Computed values

## SrTa2O6 in Pnma
vdW-DF-cx results
formation energy per atom: -3.14 eV/atom

## cubic magnesium chromium oxide MgCr$_2$O$_4$ in #227
LAK results
unit-cell edge length a: 8.397 Å
lab value: a = 8.32 Å (H1_1 (spinel type), diffraction)

## LiGaSe2 in Pna21
PBE results
formation energy per atom: -0.92 eV/atom

## cubic Y$_2$O$_3$ in #206
r²SCAN0 results
calculated band gap: 6.73 eV
lab value: band gap 5.6 eV (approximate)

## orthorhombic BaV$_2$O$_6$·H$_2$O in #19
rVV10 results
single-crystal elastic constant C33: 35.1 GPa
single-crystal elastic constant C44: 15.8 GPa
single-crystal elastic constant C66: 26.2 GPa

## double perovskite Ba$_2$GdNbO$_6$ in #87
PBEsol results
unit-cell edge length a: 5.940 Å
c-axis length: 8.520 Å
lab value: a = 5.999, c = 8.52 Å (diffraction)

## rhombohedral thallium bismuth telluride TlBiTe$_2$ in #166
PBE results
unit-cell edge length a: 4.584 Å
c-axis length: 23.939 Å
lab value: a = 4.509, c = 23.13 Å (F5_1)

## rock-salt SrO
vdW-DF3-opt2 results
unit-cell edge length a: 5.147 Å
lab value: a = 5.14 Å (rock salt, 298 K)